PdZn (space group Pmmn, no. 59) by SCAN+rVV10 -> mean atomic volume 14.0 Å3/atom [experiment: PdZn (P4/mmm): volume 14.06 Å³/atom (diffraction)]
MgTa2O6 (space group P42/mnm), +1.5% uniaxial strain along [110] by r²SCAN+SOC -> directionally averaged hole effective mass (harmonic mean) 2.069 m₀, E_strain 2.911 meV atom⁻¹, uniaxial stress (tension positive) 5.401 GPa
NiAu₂ (space group I4/mmm, no. 139) by r²SCAN (remark: doubtful: two programs disagree under PBEsol) -> RI at 193 nm 1.488
SnGeSe₂ (space group C2/m, no. 12), +2% [0001] uniaxial strain, lateral dimensions fixed by TM -> E_strain 2.422 meV atom⁻¹, uniaxial stress (tension positive) 1.805 GPa
Na₂AlNiO₄ (space group P2/m, no. 10) by r²SCAN0 (remark: not the ground state) -> highest spin magnetic moment among all atomic sites 1.037 μ_B
BaVS₃ (space group Pm-3m, no. 221) by r²SCAN (remark: doubtful) -> magnetization M 0.20 μ_B/atom
MnCo₂Pd₉ (space group P4/mmm, no. 123), with the lattice vectors of MnCo₂Ni₉ by PBEsol -> vt (polycrystal) 3.708 km/s, elastic-constant Debye temperature TD 566.6 K
Mo₂PdNiSi₂ (space group F-43m, no. 216) by PET-OMat-S (machine-learned potential) -> mean atomic volume 15.8 Å3/atom
Ba₂ZnF₆ (space group I4/mmm, no. 139) by r²SCAN -> calculated bandgap energy 5.66 eV
In₄AlN₃Sb₂ (space group Cm, no. 8) by HSE06 -> mean atomic volume 20.4 Å3/atom
VSnS3Se (space group Ima2), -2% biaxial strain in the (001) plane by PBEsol -> cell parameter a 7.598 Å, lattice parameter b 10.08 Å, unit-cell edge length c 6.595 Å, theoretical density 4.534 g cm⁻³, mean nearest-neighbour distance 2.392 Å, smallest first-neighbour distance of selenium 2.516 Å
RbO₄Cl (space group P4₂/nmc, no. 137) by PBEsol -> ΔHf -0.76 eV atom⁻¹ [experiment: RbO4Cl (Pnma): formation enthalpy -435 kJ/mol (298 K)]